PBEsol gives a Ti atom occupying a Sc lattice site (site 2 of 2) in orthorhombic ordered Sc0.75Al0.25N (#47) (1 of 12 replaced) a computed gap between filled and empty levels of 0.000 eV.
PBEsol predicts that a (11-20)-oriented trigonal CrTiHfN3 surface (#156) (film thickness 4.6 Å) (remark: not the ground state; doubtful) has a magnetic moment of 0.49 μB per atom.
BLYP gives a (11-20) surface slab of CoNiCu3 (approximately 7 Å thick, with Pt on the outermost Co sites) a work function of 3.97 eV.
r2SCAN gives trigonal NaCu4Se3S (#156) a formation energy of -0.40 eV per atom.
r²SCAN+rVV10+SOC predicts that a Ga atom occupying a Si lattice site in tetragonal YCuSi (#129) (1 of 8 replaced) has a substitution energy of 0.47 eV.
r²SCAN+SOC gives a (100)-oriented tetragonal CaPdPtGe2 surface (#119) (film thickness 4.3 Å) a density of states within about 0.2 eV of the Fermi level of 0.614 states/eV per atom.
PBEsol predicts that a (001) surface slab of Ag4SnSe5 (approximately 8 Å thick, with Pb on the outermost Sn sites) has a mean distance to the nearest neighbour of 2.674 Å, a height between the outermost atoms of 5.806 Å and a distance from a replaced site to the nearest atom of the rest of the film of 2.903 Å.
PBEsol gives the (110) surface of HfFeIrGa (F-43m) (8.7 Å film) a computed band gap of 0.00 eV.
r²SCAN+rVV10 gives an I atom occupying a S lattice site in 1T-tantalum disulphide (dopant: I, 25%) a lattice constant a of 3.446 Å, a lattice constant c of 6.244 Å, a mean distance from the doped site to its 3 nearest neighbours of 2.861 Å and a change in volume per atom of 9.981 %.
PBEsol gives hexagonal BaGa4O7 (#176) a mean electronic relative permittivity of 3.856, a long-wavelength refractive index (mean over directions) of 1.964 and a birefringence (extraordinary less ordinary index) of -0.008.
HSE06 predicts that a (100) surface slab of CaScSe2 (thickness ≈ 8 Å, indexed as {110} in the underlying cubic cell, Sr substituted for the outermost Ca) has a work function of 2.46 eV.
r2SCAN gives Ni substituting for Co in TiNbMoCo (F-43m) (1 in 8) (remark: doubtful) a net spin moment of the cell of 3.756 μB and a largest spin moment on one atom of 1.074 μB.
PBEsol gives a (010)-oriented α-PbO2-type magnesium difluoride surface (film thickness 8.3 Å) a computed band gap of 6.44 eV. Experiment gives bulk MgF2 (P42/mnm) a band gap of 12.4 eV (reflectance).
rev-vdW-DF2 predicts that MnTe4 (P4/mcc) (remark: not the ground state) has a magnetic moment of 0.57 μB per atom.
PBEsol predicts that a (100)-oriented orthorhombic Y2Cu2Ga surface (#71) (film thickness 8.2 Å) has a surface energy of 1.41 J/m².
PBEsol predicts that Zr2O (P312) has a density of states within about 0.4 eV of the Fermi level of 0.459 states/eV per atom.
r2SCAN gives a Cu atom occupying a Co lattice site in Heusler TiCo2Al (#225) (1 of 16 replaced) a density of states within about 0.4 eV of the Fermi level of 0.355 states/eV per atom, a net spin moment of the cell of 10 μB and a largest spin moment on one atom of 1.035 μB.
PET-OMat-S (machine-learned potential) predicts that Sn substituting for Al (site 1 of 3) in RhCo5Al6 (P4/mmm) (1 in 24) has a substitution energy of 1.86 eV.
r²SCAN+D3(BJ) gives a W atom occupying a Ga lattice site in rhombohedral GaS (gallium monosulfide) (#166) (1 of 14 replaced) a net spin moment of the cell of 1 μB and a largest spin moment on one atom of 0.572 μB.
HSE06 predicts that a neutral Al vacancy in Y3Au2Al (P4/mmm) (24-atom cell, from the pure elements) (remark: doubtful: it includes the strain energy of another functional's geometry) has a formation energy of 1.49 eV.
PBEsol predicts that Gd substituting for Mo in scheelite-type BaMoO4 (I41/a) (1 in 4) has a net spin moment of the cell of 4 μB and a largest spin moment on one atom of 6.505 μB.
HISS predicts that a (100)-oriented tetragonal NaAlSe2 surface (#140) (film thickness 7.5 Å) has an electron affinity of 3.20 eV.
PET-MAD-S 1.6 (machine-learned potential) gives an Ag atom occupying a Ti lattice site (3-fold site) in ε-titanium(II) oxide (1 of 18 replaced) a substitution energy of 4.54 eV.
r2SCAN predicts that a (010)-oriented orthorhombic NiAuSn2 surface (#59) (film thickness 9.0 Å) has a surface energy of 0.75 J/m².
HSE06 gives the (110) surface of Ca2AgIn (Fm-3m) (7.9 Å film) a computed band gap of 0.00 eV.
LDA predicts that a (110)-oriented tetragonal Ti5NiGa4 surface (#123) (film thickness 7.8 Å) has a work function of 4.16 eV.
HSE06 gives the (101) surface of Au5Cu4Ge (P4/mmm) (12.2 Å film) a computed band gap of 0.00 eV.
HSE06 predicts that Bi substituting for Sn in Hf4NiSn (P4/mcc) (1 in 4) has a substitution energy of 0.61 eV.
EAM (force field) predicts that tetragonal CoPtNi2 (#119) has a bulk modulus of 201 GPa.
HSE06 predicts that a (110)-oriented tetragonal W4Pt5Cu surface (#123) (film thickness 7.7 Å) has a computed band gap of 0.00 eV.
HSE06 gives monoclinic ordered Cd0.2Zn0.8Te (#8) a computed widest gap near the Fermi level of 2.014 eV and a computed gap between filled and empty levels of 2.014 eV.
PBEsol gives a neutral Rh-on-Co antisite defect (next to 6 Co, 4 Pt and 2 Rh) in tetragonal RhCo5Pt2 (#139) (vs. pure elements, 32 atoms/cell) a formation energy of 0.10 eV.